{"compound": "D019 InNi₃(0001) slab", "system": "6.2 Å film", "method": "HSE06", "density of states within about 0.2 eV of the Fermi level [states/eV per atom]": 0.236, "largest spin moment on one atom [μB]": 0.821}
{"compound": "CsKO8Cl2", "space_group": "R-3m", "method": "SevenNet-l3i5 (machine-learned potential)", "shear modulus (Hill average) [GPa]": 4.21, "Young's modulus (Hill average) [GPa]": 11.36, "elastic constant C11 [GPa]": 20.57, "elastic constant C12 [GPa]": 10.58, "elastic constant C13 [GPa]": 10.89, "elastic constant C33 [GPa]": 12.41}
{"compound": "orthorhombic Al₆TaTi₅", "space_group": "Cmmm, orthorhombic", "method": "LDA", "density of states within about 0.4 eV of the Fermi level [states/eV per atom]": 0.816}
{"compound": "tetragonal LiFrPo", "space_group": "P4/nmm, tetragonal", "method": "r²SCAN", "mean electron mass [m_e]": 0.17}
{"compound": "orthorhombic Al₄RuCo₅WTi", "space_group": "Pmmm, orthorhombic", "method": "r²SCAN", "net moment [μB/atom]": 0.25}
{"compound": "trigonal NbHf₂C₃(101̄0) slab", "space_group": "P3̄m1, trigonal", "system": "8.4 Å film", "method": "r²SCAN", "remark": "doubtful: the average over energy may be far from the value at the Fermi level itself, and can even change the other way", "density of states within about 0.2 eV of the Fermi level [states/eV per atom]": 0.282}
{"compound": "monoclinic PtSrBaO₃(100) slab", "space_group": "C2/m, monoclinic", "system": "6.5 Å film", "method": "HSE06", "ionization energy [eV]": 2.96}
{"compound": "orthorhombic Ni₃Fe₅", "space_group": "Cmmm, orthorhombic", "system": "point defect V_Ni⁰ (next to 10 Fe and 2 Ni), 32-atom cell", "method": "PBEsol", "density of states within about 0.4 eV of the Fermi level [states/eV per atom]": 1.199, "spin polarisation near the Fermi level [%]": -15.05, "net spin moment of the cell [μB]": 55.26, "largest spin moment on one atom [μB]": 2.525}
{"compound": "monoclinic ordered BiSbSe₀.₅Te₂.₅", "space_group": "P2/m, monoclinic", "method": "B3LYP", "calculated band gap [eV]": 0.85}
{"compound": "monoclinic PbGe₃Si₄C₄Sn₄", "space_group": "C2, monoclinic", "method": "SevenNet-0 (machine-learned potential)", "highest zone-centre vibration of the computed cell [cm⁻¹]": 716.1}
{"compound": "orthorhombic In₂S₃", "space_group": "Pbam, orthorhombic", "method": "rVV10", "volume [Å³/atom]": 24.7, "lab value": "In2S3 (R-3c): volume = 21.83 Å³/atom (diffraction)"}
{"compound": "triclinic KSb₂Se₄", "space_group": "P1̄, triclinic", "system": "point defect Br_Se (site 1 of 4), 1 in 16", "method": "HSE06", "calculated widest gap near the Fermi level [eV]": 0.730, "calculated gap between filled and empty levels [eV]": 0.000}
{"compound": "alpha-Ga₂O₃(0001) slab", "space_group": "R3̄c, rhombohedral", "system": "9.0 Å film", "method": "PBEsol+D3", "remark": "doubtful: it includes the strain energy of another functional's geometry", "surface energy [J/m2]": 1.73}
{"compound": "trigonal Sn₄ZrS₆Se₄", "space_group": "P3m1, trigonal", "system": "point defect P_S (site 4 of 6), 1 in 18", "method": "r²SCAN+rVV10", "remark": "doubtful: it includes the strain energy of another functional's geometry", "substitution energy [eV]": 2.24}
{"compound": "Sc4CS3", "space_group": "I4/mmm", "system": "(100) surface, 10.1 Å film", "method": "HISS", "remark": "doubtful: it includes the strain energy of another functional's geometry", "surface energy [J/m2]": 0.64}
{"compound": "tetragonal AuNi₂Hf₂(100) slab", "space_group": "P4/mbm, tetragonal", "system": "6.9 Å film", "method": "MS-PBEl", "work function [eV]": 3.64}